DFT results

Formula	Symmetry	System	experiment	Theory	Remark	Computed Eg [eV]
monoclinic ZrSn2Se6 (zirconium tin selenide)	C2/m	-	-	BEEF-vdW	doubtful: it relaxed to a cell whose proportions differ from the given one's by over 8%	0.25
tetragonal ScRh2PtB (scandium rhodium platinum boride)	P4/mmm	cell parameters taken from ScRh2NiB	-	HSE06	-	0.00
hexagonal Sc2PBi	P63/mmc	-	-	LDA	doubtful: it relaxed to a cell whose proportions differ from the given one's by over 8%	0.00
NaMg2InSe4	I-42m	-	-	HSE06	-	2.97
wurtzite ZnTe	P63mc	-1.2% biaxial strain in the (10-10) plane	ZnTe (P63mc): band gap = 2.3 eV (nanostructure, micro-photoluminescence of single nanowires at room temperature)	HSE06	-	2.34
monoclinic Cd3In2GaP3Se3	Cm	-	-	mTASK	-	1.87
rhombohedral Ga2Al2PBi3	R3m	-	-	HSE12s	-	0.00
Ga2AlPAs2	P3m1	-	-	WC	-	0.97